{"formula": "monoclinic IrTe2", "sg": "C2/m", "case": "(001)-plane biaxial strain: +2%", "xc": "r²SCAN", "lattice constant a [Å]": 20.46, "lattice constant b [Å]": 4.110, "lattice constant c [Å]": 5.285, "density [g/cm³]": 10.03, "mean distance to the nearest neighbour [Å]": 2.666, "shortest distance from Te to its first shell of neighbours [Å]": 2.644, "expt.": "IrTe2 (C2/m): a = 19.945, b = 3.996, c = 5.313 Å (powder XRD, on the paper's own axes); unstrained IrTe2 (P-3m1): density = 10.3 g/cm³ (X-ray density)"}
{"formula": "1T'-TaTe2", "sg": "C2/m", "case": "+1% uniaxial strain along [100]", "xc": "PBE+D3(BJ)", "lattice constant a [Å]": 14.64, "lattice constant b [Å]": 3.596, "lattice constant c [Å]": 9.243, "density [g/cm³]": 9.517, "mean distance to the nearest neighbour [Å]": 2.741, "shortest distance from Ta to its first shell of neighbours [Å]": 2.671, "expt.": "TaTe2 (C2/m): a = 14.76, b = 3.63, c = 9.32 Å (X-ray diffraction at room temperature, on the paper's own axes); unstrained TaTe2 (monoclinic, C2/m): density = 9.4 g/cm³ (298 K)"}
{"formula": "rhombohedral Ag2Mg2CO", "sg": "R3m", "case": "(0001)-plane biaxial strain: +0.8%", "xc": "PBEsol", "lattice constant a [Å]": 3.237, "lattice constant c [Å]": 29.71, "density [g/cm³]": 5.400, "mean distance to the nearest neighbour [Å]": 2.220, "shortest distance from Mg to its first shell of neighbours [Å]": 1.914, "longest distance from Mg to its first shell of neighbours [Å]": 2.258}
{"formula": "ordered As2Se1.5S1.5", "case": "atomically thin sheet", "xc": "PBEsol", "lattice constant a [Å]": 4.142, "lattice constant b [Å]": 11.70, "mean distance to the nearest neighbour [Å]": 2.317, "height between the outermost atoms [Å]": 2.816}
{"formula": "Sn2Ge2Se3Te", "sg": "Pm", "xc": "rev-vdW-DF2", "lattice constant a [Å]": 4.642, "lattice constant b [Å]": 4.088, "lattice constant c [Å]": 11.35, "density [g/cm³]": 5.764, "mean distance to the nearest neighbour [Å]": 2.710, "β of the conventional cell [°]": 90.28}
{"formula": "rhombohedral Ti2Nb3N5", "sg": "R-3m", "xc": "PBE", "lattice constant a [Å]": 3.062, "lattice constant c [Å]": 38.12, "density [g/cm³]": 7.155, "mean distance to the nearest neighbour [Å]": 2.158, "shortest distance from N to its first shell of neighbours [Å]": 2.119, "longest distance from N to its first shell of neighbours [Å]": 2.216}
{"formula": "monoclinic Sr4ScNbO8", "sg": "C2/m", "case": "under uniaxial strain of +1% in the [010] direction", "xc": "PBE", "lattice constant a [Å]": 13.37, "lattice constant b [Å]": 4.088, "lattice constant c [Å]": 8.107, "density [g/cm³]": 4.851, "mean distance to the nearest neighbour [Å]": 2.148, "shortest distance from Sr to its first shell of neighbours [Å]": 2.396}
{"formula": "monoclinic Co3Ni2", "sg": "C2/m", "xc": "PBEsol", "lattice constant a [Å]": 7.688, "lattice constant b [Å]": 3.478, "lattice constant c [Å]": 5.436, "density [g/cm³]": 9.428, "mean distance to the nearest neighbour [Å]": 2.427, "β of the conventional cell [°]": 134.5}
{"formula": "hexagonal Pd2Ge", "sg": "P63/mmc", "xc": "PBE", "lattice constant a [Å]": 4.316, "lattice constant c [Å]": 5.699, "density [g/cm³]": 10.31, "mean distance to the nearest neighbour [Å]": 2.611, "expt.": "Pd2Ge (Fe2P type, P-62m): density = 10.69 g/cm³ (X-ray density)"}
{"formula": "orthorhombic SnWO5", "sg": "Pmma", "case": "(001)-plane biaxial strain: -2.4%", "xc": "rev-vdW-DF2", "lattice constant a [Å]": 3.780, "lattice constant b [Å]": 3.632, "lattice constant c [Å]": 15.23, "density [g/cm³]": 6.076, "mean distance to the nearest neighbour [Å]": 1.890, "shortest distance from O to its first shell of neighbours [Å]": 1.709}
{"formula": "tetragonal ordered Sr0.5Ca0.5HfO3", "sg": "I-42m", "case": "(001)-plane biaxial strain: -2.4%", "xc": "r²SCAN", "lattice constant a [Å]": 5.538, "lattice constant c [Å]": 8.354, "density [g/cm³]": 7.528, "mean distance to the nearest neighbour [Å]": 2.145, "shortest distance from Hf to its first shell of neighbours [Å]": 2.041, "longest distance from Hf to its first shell of neighbours [Å]": 2.089}
{"formula": "CuFeOTe", "sg": "P4/nmm", "case": "+2.4% biaxial strain in the (001) plane", "xc": "rev-vdW-DF2", "lattice constant a [Å]": 3.972, "lattice constant c [Å]": 9.416, "density [g/cm³]": 5.879, "mean distance to the nearest neighbour [Å]": 2.310, "shortest distance from Cu to its first shell of neighbours [Å]": 2.624, "longest distance from Cu to its first shell of neighbours [Å]": 2.809}
{"formula": "Hf2Ti5N7", "sg": "Immm", "case": "-1.2% biaxial strain in the (001) plane", "xc": "PBEsol", "lattice constant a [Å]": 3.005, "lattice constant b [Å]": 4.261, "lattice constant c [Å]": 21.41, "density [g/cm³]": 8.412, "mean distance to the nearest neighbour [Å]": 2.109, "shortest distance from Hf to its first shell of neighbours [Å]": 2.130}
{"formula": "tetragonal RuNiAl2", "sg": "P4/mmm", "xc": "PBEsol", "lattice constant a [Å]": 2.971, "lattice constant c [Å]": 5.676, "density [g/cm³]": 7.083, "mean distance to the nearest neighbour [Å]": 2.534, "shortest distance from Ni to its first shell of neighbours [Å]": 2.532, "longest distance from Ni to its first shell of neighbours [Å]": 2.971}
{"formula": "Sc2GaAl3N6", "sg": "Cm", "case": "+2% uniaxial strain along [001]", "xc": "PBEsol", "lattice constant a [Å]": 11.62, "lattice constant b [Å]": 3.235, "lattice constant c [Å]": 7.799, "density [g/cm³]": 3.778, "mean distance to the nearest neighbour [Å]": 1.929, "shortest distance from Al to its first shell of neighbours [Å]": 1.861}
{"formula": "ScCu2", "sg": "I4/mmm", "case": "at 2.5 GPa", "xc": "PBEsol", "lattice constant a [Å]": 3.229, "lattice constant c [Å]": 8.213, "density [g/cm³]": 6.672, "mean distance to the nearest neighbour [Å]": 2.623, "shortest distance from Sc to its first shell of neighbours [Å]": 2.673, "longest distance from Sc to its first shell of neighbours [Å]": 2.696}
{"formula": "monoclinic ordered GeS0.25Se0.75", "sg": "P21", "case": "under uniaxial strain of +2.4% in the [010] direction", "xc": "rev-vdW-DF2", "lattice constant a [Å]": 7.601, "lattice constant b [Å]": 4.474, "lattice constant c [Å]": 11.49, "density [g/cm³]": 5.037, "mean distance to the nearest neighbour [Å]": 2.542, "shortest distance from Ge to its first shell of neighbours [Å]": 2.465}
{"formula": "trigonal Te", "xc": "PBEsol", "lattice constant a [Å]": 4.299, "lattice constant c [Å]": 5.943, "density [g/cm³]": 6.683, "mean distance to the nearest neighbour [Å]": 2.930, "expt.": "a = 4.45, c = 5.93 Å (298 K), density = 6.25 g/cm³ (hexagonal-rhombohedral)"}
{"formula": "rhombohedral ordered ZnSn0.5Ge0.5O3", "sg": "R3", "case": "(0001)-plane biaxial strain: -2.4%", "xc": "LDA", "lattice constant a [Å]": 4.979, "lattice constant c [Å]": 13.94, "density [g/cm³]": 6.960, "mean distance to the nearest neighbour [Å]": 1.915, "shortest distance from Ge to its first shell of neighbours [Å]": 1.858, "longest distance from Ge to its first shell of neighbours [Å]": 1.937}
{"formula": "monoclinic In4NPAs2", "sg": "Pm", "case": "under uniaxial strain of -2.4% in the [010] direction", "xc": "PBE", "lattice constant a [Å]": 6.779, "lattice constant b [Å]": 4.017, "lattice constant c [Å]": 7.242, "density [g/cm³]": 5.508, "mean distance to the nearest neighbour [Å]": 2.409, "shortest distance from In to its first shell of neighbours [Å]": 2.210}
{"formula": "CrVO3", "sg": "R32", "case": "-1% biaxial strain in the (0001) plane", "xc": "PBE", "lattice constant a [Å]": 4.874, "lattice constant c [Å]": 14.24, "density [g/cm³]": 5.132, "mean distance to the nearest neighbour [Å]": 1.962, "shortest distance from O to its first shell of neighbours [Å]": 1.960, "longest distance from O to its first shell of neighbours [Å]": 2.045}
{"formula": "Ag2CuSn", "sg": "P21/m", "case": "+3% biaxial strain in the (001) plane", "xc": "PBEsol", "lattice constant a [Å]": 5.025, "lattice constant b [Å]": 4.706, "lattice constant c [Å]": 5.778, "density [g/cm³]": 9.674, "mean distance to the nearest neighbour [Å]": 2.776, "shortest distance from Ag to its first shell of neighbours [Å]": 2.739}
{"formula": "orthorhombic RuCoNi3Al5", "sg": "Amm2", "case": "under uniaxial strain of -3% in the [010] direction", "xc": "PBE", "lattice constant a [Å]": 3.033, "lattice constant b [Å]": 3.953, "lattice constant c [Å]": 20.36, "density [g/cm³]": 6.409, "mean distance to the nearest neighbour [Å]": 2.491, "shortest distance from Ni to its first shell of neighbours [Å]": 2.491}
{"formula": "orthorhombic ordered Au3Sn0.5Ge0.5", "sg": "Pmm2", "case": "(001)-plane biaxial strain: -0.8%", "xc": "PBEsol", "lattice constant a [Å]": 4.802, "lattice constant b [Å]": 5.857, "lattice constant c [Å]": 5.058, "density [g/cm³]": 16.03, "mean distance to the nearest neighbour [Å]": 2.883, "shortest distance from Sn to its first shell of neighbours [Å]": 2.929}
{"formula": "monoclinic Ge2SiN4", "sg": "Pm", "case": "under uniaxial strain of -1% in the [010] direction", "xc": "LDA", "lattice constant a [Å]": 7.870, "lattice constant b [Å]": 2.977, "lattice constant c [Å]": 7.881, "density [g/cm³]": 4.755, "mean distance to the nearest neighbour [Å]": 1.771, "shortest distance from N to its first shell of neighbours [Å]": 1.733}
{"formula": "V2WMoS8", "sg": "P-6m2", "case": "+0.75% biaxial strain in the (0001) plane", "xc": "rev-vdW-DF2", "lattice constant a [Å]": 3.189, "lattice constant c [Å]": 24.10, "density [g/cm³]": 4.994, "mean distance to the nearest neighbour [Å]": 2.387, "shortest distance from V to its first shell of neighbours [Å]": 2.358, "longest distance from V to its first shell of neighbours [Å]": 2.359}
{"formula": "monoclinic MnSbSe2I", "sg": "C2/m", "case": "ferromagnetic configuration", "xc": "r²SCAN", "lattice constant a [Å]": 13.47, "lattice constant b [Å]": 4.044, "lattice constant c [Å]": 10.26, "density [g/cm³]": 5.489, "mean distance to the nearest neighbour [Å]": 2.694, "β of the conventional cell [°]": 91.72, "expt.": "MnSbSe2I (C2/m): a = 13.319, b = 4.036, c = 10.105 Å (153 K, X-ray diffraction, on the paper's own axes)"}
{"formula": "cubic MnCoAgSn", "sg": "F-43m", "case": "under uniaxial strain of -0.8% in the [111] direction", "xc": "LDA", "lattice constant a [Å]": 6.139, "density [g/cm³]": 9.773, "mean distance to the nearest neighbour [Å]": 2.628, "shortest distance from Mn to its first shell of neighbours [Å]": 2.610, "longest distance from Mn to its first shell of neighbours [Å]": 2.675, "mean transverse strain [%]": 0.281}
{"formula": "rhombohedral Nb4TiCN4", "sg": "R3m", "case": "at 7.5 GPa", "xc": "r²SCAN", "lattice constant a [Å]": 3.073, "lattice constant c [Å]": 38.05, "density [g/cm³]": 7.804, "mean distance to the nearest neighbour [Å]": 2.158}
{"formula": "Eu3Ag3Sb4", "sg": "I-43d", "xc": "PBE+U", "lattice constant a [Å]": 10.38}
{"formula": "TiPtSi2", "sg": "P21/m", "case": "+1.5% biaxial strain in the (001) plane", "xc": "PBEsol", "lattice constant a [Å]": 5.632, "lattice constant b [Å]": 3.755, "lattice constant c [Å]": 5.872, "density [g/cm³]": 8.002, "mean distance to the nearest neighbour [Å]": 2.472, "shortest distance from Ti to its first shell of neighbours [Å]": 2.538}
{"formula": "C54 TiSi2", "case": "(010)-plane biaxial strain: -3%", "xc": "PBE", "lattice constant a [Å]": 4.663, "lattice constant b [Å]": 8.315, "lattice constant c [Å]": 8.302, "density [g/cm³]": 4.293, "mean distance to the nearest neighbour [Å]": 2.473, "shortest distance from Ti to its first shell of neighbours [Å]": 2.486, "expt.": "TiSi2 (Fddd): a = 4.8, b = 8.268, c = 8.552 Å (diffraction, on the paper's own axes); unstrained TiSi2 (orthorhombic, Fddd): density = 4.13 g/cm³ (X-ray density)"}